Calculated properties

HSE06@PBE gives defect chalcopyrite cadmium aluminum selenide (space group I-4, tetragonal) a calculated maximum bandgap in the neighbourhood of the Fermi energy of 2.967 eV and a calculated HOMO-LUMO gap of 2.967 eV. Experiment gives it a band gap of 3.07 eV (single crystal, 85 K, transmittance and reflectance). DFT (PBEsol) predicts that the (11-20) Na3LiS4 surface (space group P-6m2, hexagonal) (8.6 Å thick film) has a γ_surf of 0.37 J m⁻². HSEsol predicts that Fe at the Ru position in FeSi-type ruthenium monosilicide (1-in-32 replacement) (remark: doubtful: the step to a band edge, which was taken from another method's bands, may not hold here) has a calculated maximum bandgap in the neighbourhood of the Fermi energy of 0.920 eV and a calculated HOMO-LUMO gap of 0.920 eV. In experiments on undoped RuSi (P213), the band gap is 0.31 eV (activated resistivity). DFT (PBE) predicts that the (010) PdNiSi2 surface (space group P21/m, monoclinic) (3.4 Å thick film) (remark: doubtful) has a N(E) within ~0.2 eV of EF of 0.542 states/eV per atom. DFT (PBEsol) predicts that RuCoZnGe (space group F-43m, cubic) has a formation energy from the elements of -0.18 eV per atom. DFT (PBE) gives the (110) GeSiO4 surface (space group C2221, orthorhombic) (10.2 Å thick film) a CBM depth below vacuum of 4.36 eV. DFT (r2SCAN) predicts that the (100) CoPtGeSi surface (space group P21, monoclinic) (14.4 Å thick film) has a N(E) within ~0.2 eV of EF of 0.522 states/eV per atom. DFT (PBEsol) predicts that YSc2InN4 (space group I-4m2) has a bulk modulus B0 of 189 GPa.